Simulation summary

DFT-r2SCAN gives Sr2AuBi [Fm-3m] a cell volume per atom of 31.6 Å3/atom.
MACE-MPA-0 (machine-learned potential) gives LaIrAuGa2 [P4/nmm] a cell volume per atom of 20.5 Å3/atom.
MACE-MPA-0 (machine-learned potential) gives AuSn4Sb2 [C2/m] a cell volume per atom of 30.0 Å3/atom.
r²SCAN+D3(BJ) gives AlGa3Te3S [Cm] a cell volume per atom of 28.0 Å3/atom.
DFT-PBEsol predicts that ZrTiAg [I4mm] has a cell volume per atom of 18.6 Å3/atom.
rSCAN gives IrRhP4 [Pc] a cell volume per atom of 15.2 Å3/atom.
DFT-r2SCAN predicts that TlFeBr3 [Pnma] has a cell volume per atom of 28.3 Å3/atom.
EAM (force field) gives gamma′-Pt3Al a cell volume per atom of 15.0 Å3/atom.
DFT-r2SCAN gives SbP5 [P21/m] a cell volume per atom of 21.5 Å3/atom.
DFT-PBEsol gives LuPtAl [Pnma] a cell volume per atom of 18.4 Å3/atom.
PET-MAD-S 1.6 (machine-learned potential) gives ordered Mo1.5W1.5Al4 [Amm2] a cell volume per atom of 15.2 Å3/atom.
PET-OMAD-S (machine-learned potential) predicts that Sc2HfZr3Al6 [Imm2] has a cell volume per atom of 18.7 Å3/atom.
HSE06+D3 gives Ag2TeI6 [R-3] a cell volume per atom of 36.7 Å3/atom.
DFT-PBEsol gives Hf8Ni3Ge [P422] a cell volume per atom of 17.7 Å3/atom.
DFT-r2SCAN predicts that NbMoHfTiO8 [P2] has a cell volume per atom of 12.9 Å3/atom.
DFT-PBEsol gives LaMoN3 [P21/m] a cell volume per atom of 16.5 Å3/atom.
DFT-HSE06 predicts that Cu3Ge [P63/mmc] has a cell volume per atom of 12.8 Å3/atom.
r²SCAN+rVV10 gives Be2Ge2PSbAs2 [C2] a cell volume per atom of 20.3 Å3/atom.
DFT-r2SCAN gives Mg3ZnPt6Si2 [R3m] a cell volume per atom of 15.9 Å3/atom.
HISS gives Mn3Rh2Se8 [C2/m] (remark: not the ground state) a cell volume per atom of 22.4 Å3/atom.
DFT-PBEsol gives La2AgCu [P4/mmm] a cell volume per atom of 24.5 Å3/atom.
DFT-HSE06 predicts that Ni3GaC [R-3m] has a cell volume per atom of 10.4 Å3/atom.
SevenNet-0 (machine-learned potential) predicts that Cr2GaC [R-3m] has a cell volume per atom of 11.2 Å3/atom.
PET-OMat-S (machine-learned potential) gives Ag3PTe4 [Pmn21] a cell volume per atom of 31.2 Å3/atom.
PET-OMat-S (machine-learned potential) predicts that MnPdCo5Ni [Amm2] has a cell volume per atom of 11.7 Å3/atom.
DFT-PBEsol predicts that Cs3RbTl2Cl10 [Pmm2] has a cell volume per atom of 35.1 Å3/atom.
DFT-r2SCAN gives Hf5NbRu4 [P4/mmm] a cell volume per atom of 17.5 Å3/atom.
DFT-r2SCAN gives Ti4TaRu [C2/m] a cell volume per atom of 16.3 Å3/atom.
DFT-r2SCAN predicts that Mg2Ge3O8 [C2/m] has a cell volume per atom of 10.3 Å3/atom.
mBEEF gives ZrO2 [P42/nmc] a cell volume per atom of 11.4 Å3/atom. When it is measured, the volume is 11.13 Å³/atom (diffraction).
HSEsol predicts that Pd4CuNiIn6 [I4/mmm] has a cell volume per atom of 16.4 Å3/atom.
DFT-r2SCAN predicts that FeNb2O6 [C2/m] has a cell volume per atom of 12.3 Å3/atom. Experiment gives FeNb2O6 (Pbcn) a volume of 11.43 Å³/atom (diffraction).